Calculations on TaP in I41md (at 2 GPa) with PBEsol yield a G_Hill of 123.8 GPa, an E_Hill of 314.6 GPa, an elastic constant C11 of 381.2 GPa, an elastic constant C12 of 192.2 GPa, an elastic constant C13 of 154.0 GPa and an elastic constant C33 of 310.5 GPa.
Calculations on K2MgCl4 in I4/mmm with r2SCAN yield an a-axis lattice constant of 4.924 Å, a unit cell dimension c of 15.60 Å, a mass density of 2.145 g/cm³ and a mean distance to the closest neighbouring atom of 2.651 Å. Experiment gives it a = 4.94, c = 15.58 Å (K2NiF4 type).
With PBEsol, we obtain for HfNbCN in I41md (on the lattice of TiNbCN) a phonon-limited basal-plane resistivity at 300 K of 12.22 uOhm cm, a phonon contribution to the c-axis resistivity at 300 K of 34.05 uOhm cm, a λep of 0.617 and an electronic mean free path ℓ at 300 K of 5.670 nm.
Calculations on Mo in Im-3m with LDA yield a density of states N(E) averaged over approximately EF ± 0.2 eV of 0.630 states/eV per atom, a Fermi velocity averaged over the Fermi surface of 7.970 10⁵ m/s, a Drude ħω_p (rms average over x, y and z) of 8.830 eV and a ρ × λ (directional average) of 5.887 10⁻¹⁶ Ω m². In experiments on it, the plasma energy is 5.78 eV (from infrared Drude fit, optical). In experiments on Mo (Im-3m), the product of resistivity and mean free path is 7.7 10⁻¹⁶ Ω m² (film, 295 K, by Fuchs' model, Fuchs-Sondheimer fit of resistivity against thickness).
Calculations on hexagonal Na3Sb in P63/mmc (biaxial ε∥ = +2%, (0001) plane) with r2SCAN yield a hole effective mass mh* harmonically averaged over directions of 0.340 m_0, a ΔE vs. the undeformed cell of 3.572 meV atom⁻¹ and an avg. in-plane stress (+ = tension) of 1.043 GPa.
With r2SCAN, we obtain for CsCl-type LiAg in Pm-3m a volume of 15.5 Å³/atom. Experiment gives LiAg (Pm-3m) a volume of 15.90 Å³/atom (diffraction).
Calculations on tetragonal KHF2 (P = 4 GPa) with PET-OMAD-S (machine-learned potential) yield a compression modulus of 49 GPa. Experimentally, KHF2 (I4/mcm) at ambient pressure has a bulk modulus of 25.1 GPa (powder).
Calculations on Nb2CAs in P63/mmc (lattice parameters set to Nb2CSn values) with r2SCAN yield a density of states N(E) averaged over approximately EF ± 0.2 eV of 0.555 states/eV per atom.
Calculations on CdCl2 in R-3m (biaxial ε∥ = +1.2%, (0001) plane) with PBE+D3(BJ) (remark: without LO-TO splitting) yield an ω_max(Γ) of 222 cm-1.
With LDA, we obtain for ScAu in Pm-3m (remark: without LO-TO splitting) an ω_max(Γ) of 157 cm-1.
Calculations on IrCu2Al3 in P4/mmm with PET-OMAD-S (machine-learned potential) yield a G_Hill of 50.23 GPa, an E_Hill of 135.7 GPa, an elastic constant C11 of 170.7 GPa, an elastic constant C12 of 144.2 GPa, an elastic constant C13 of 132.8 GPa and an elastic constant C33 of 202.1 GPa.
With MEAM (force field), we obtain for rock-salt TiC in Fm-3m (remark: without LO-TO splitting) an ω_max(Γ) of 695 cm-1.
With PET-OMAD-S (machine-learned potential), we obtain for Si4Ge3C in P-43m a compression modulus of 99 GPa.
With PBE, we obtain for B1 SrO a Poisson's ratio (Voigt–Reuss–Hill average) of 0.232, a vL (polycrystal) of 5.687 km s⁻¹, a polycrystalline transverse sound velocity of 3.359 km s⁻¹ and a Debye temperature from elastic wave velocities of 426.6 K. Measurements on it find a Poisson's ratio of 0.21 (cubic, polycrystal, 293 K), a longitudinal speed of sound of 5.761 km/s (240 K, Hill average of single-crystal elastic constants), a transverse speed of sound of 3.43 km/s (rock salt, single crystal, 300 K, Hill average from single-crystal constants, ultrasonic pulse) and a Debye temperature of 446 K (rock salt, calorimetric, from very high temperature heat capacity).
Calculations on Al3GaP4 in P-43m with LDA yield a volume of 20.1 Å³/atom.
With PET-OMAD-S (machine-learned potential), we obtain for α-Sn (biaxial ε∥ = +3%, (001) plane) a volume of 35.6 Å³/atom. Experiment gives unstrained Sn (Fd-3m) a volume of 34.19 Å³/atom (diffraction).
With HSE06@PBE, we obtain for LiC in Immm (P = 2 GPa) a calculated smallest valence-to-conduction band gap at the same k-point of 4.566 eV.
With HSE06@PBE, we obtain for CdPbSe2 in P-4m2 a calculated smallest valence-to-conduction band gap at the same k-point of 1.628 eV.
With PBEsol, we obtain for CdZnSeTe in R3m a formation enthalpy of -0.43 eV/atom.
Calculations on NiCuAl in I4mm with MACE-MPA-0 (machine-learned potential) yield a compression modulus of 145 GPa.
With LDA, we obtain for CaCl2 in Fm-3m a Poisson's ratio (Voigt–Reuss–Hill average) of 0.346, a vL (polycrystal) of 5.250 km s⁻¹, a polycrystalline transverse sound velocity of 2.550 km s⁻¹ and a Debye temperature from elastic wave velocities of 299.7 K.
With PBEsol, we obtain for TiRhAl2 in P-6m2 a Debye temperature from elastic wave velocities of 490.9 K.
With PBE, we obtain for rock-salt HfN in Fm-3m (at 3 GPa) a density of states N(E) averaged over approximately EF ± 0.2 eV of 0.302 states/eV per atom and a Fermi velocity averaged over the Fermi surface of 11.02 10⁵ m/s.
Calculations on WMoGeSi in Pmm2 with PBEsol (remark: without LO-TO splitting) yield an ω_max(Γ) of 397 cm-1.
Calculations on TaLuS2 in P-6m2 with r2SCAN yield a volume of 20.9 Å³/atom.
With PBE, we obtain for CdTe (P = 4.5 GPa) a hole effective mass mh* harmonically averaged over directions of 0.167 m_0. Measurements on CdTe (zincblende, F-43m) at ambient pressure find a hole mass of 0.75 m_e.
With PET-OMAD-S (machine-learned potential), we obtain for body-centered tetragonal In (remark: doubtful: it relaxed to a cell whose proportions differ from the given one's by over 8%) a G_Hill of 5.58 GPa, an E_Hill of 16.02 GPa, an elastic constant C11 of 55.00 GPa, an elastic constant C12 of 28.62 GPa, an elastic constant C13 of 41.47 GPa and an elastic constant C33 of 45.65 GPa. When In (I4/mmm) is measured, the shear modulus is 3.8 GPa (tetragonal), the Young's modulus is 11 GPa (face-centred tetragonal), the C11 is 44.5 GPa (single crystal, 293 K), the C12 is 39.5 GPa (single crystal, 293 K), the C13 is 41.51 GPa (bct, single crystal, 300 K) and the C33 is 44.9 GPa (tetragonal, single crystal).
Calculations on MgCN2 in R-3m with r2SCAN yield a mass density of 2.472 g/cm³, a mean distance to the closest neighbouring atom of 1.467 Å, an a-axis lattice constant of 3.255 Å, a unit cell dimension c of 14.13 Å and a mean Mg-site bond distance (CN = 6) of 2.193 Å. In the lab, it shows a = 3.273, c = 14.128 Å (powder X-ray diffraction).
With PBEsol, we obtain for γ-TiAl in P4/mmm (P = 2 GPa) a ΔV/V of -1.588 %.
Calculations on NaCl (under uniaxial strain of -1.6% in the [110] direction) with PBEsol yield a ΔE vs. the undeformed cell of 0.776 meV atom⁻¹ and a longitudinal stress in uniaxial tension (+) or compression (−) of -0.569 GPa.
Calculations on cubic ReO3 (biaxial ε∥ = -1.2%, (001) plane) with PBEsol yield a ρλ figure of merit for c-axis transport of 12.98 10⁻¹⁶ Ω m², a ΔE vs. the undeformed cell of 8.721 meV atom⁻¹ and an avg. in-plane stress (+ = tension) of -9.201 GPa.
Calculations on CuAl in R-3m with PET-OMAD-S (machine-learned potential) (remark: without LO-TO splitting) yield an ω_max(Γ) of 340 cm-1.